When Zr4CN3 (No. 10) is calculated with PBEsol, the volume is 12.0 Å3/atom. When Ga6SeS5 (No. 8) is calculated with PBE+D3(BJ), the volume is 22.3 Å3/atom. When Al2GaInSb4 (No. 6) is calculated with PBEsol, the volume is 30.4 Å3/atom. We ran PET-OMat-S (machine-learned potential) on CuCo (No. 12) and found that its volume is 11.4 Å3/atom. We ran rigid-ion Morse (force field) on SnBaO3 (No. 140) and found that its volume is 14.0 Å3/atom. In the lab, SnBaO3 (Pm-3m) shows a volume of 13.87 Å³/atom (diffraction). When VNbLi2F6 (No. 146) is calculated with PBEsol (remark: doubtful), the volume is 10.2 Å3/atom. When Ti2MoWS8 (Pm) is calculated with GFN1-xTB (tight binding) (remark: doubtful: it relaxed to a cell whose proportions differ from the given one's by over 8%), the volume is 17.0 Å3/atom. We ran PBEsol on SnPbOF2 (No. 59) and found that its volume is 17.7 Å3/atom.